formula  symmetry  case  theory  atomic volume [Å3/atom]  expt.
YGaN2  P4/mmm  -  GGA-PBEsol  12.6  -
Fe2CoPd  Pmmm  -  EAM (force field)  12.5  -
Ti2TaMo3  Cmmm  (001) plane strained biaxially by -1%  GGA-PBEsol  15.6  -
Mg3ZnO4  R-3m  -1% uniaxial strain along [11-20]  MACE-MPA-0 (machine-learned potential)  9.7  -
WMo2  P-3m1  (0001) plane strained biaxially by +1%  SCAN  15.7  -
LiBiHfTiO6  F-43m  under 6 GPa pressure  r²SCAN  12.0  -
Zr2InC MAX phase  -  (0001) plane strained biaxially by +1.5%  DFT-LDA  17.9  -
wurtzite CdSe  P63mc  -0.5% uniaxial deformation along [0001]  PET-OMat-S+D3(BJ) (machine-learned potential)  28.7  unstrained CdSe (P63mc): volume = 28.05 Å³/atom (diffraction)
Ga5ScN6  Cm  -  vdW-DF-C09  12.1  -
trigonal Se  P3221  -  PBE+D3  25.8  volume = 26.10 Å³/atom (diffraction)
TiWAl6  C2/m  -  r²SCAN  15.1  -
BeZn2S2Se  P3m1  -  MACE-MPA-0 (machine-learned potential)  19.4  -
Au2TiMoO6  P4/mmm  -  GGA-PBE  12.1  -
WGeSi  Cm  +2.4% uniaxial deformation along [100]  GGA-PBEsol  14.4  -
Cs2AgF4  I4/mmm  -  SevenNet-l3i5 (machine-learned potential)  22.1  volume = 21.27 Å³/atom (diffraction)
VRuO4  Cmmm  -  GGA-PBE  10.2  -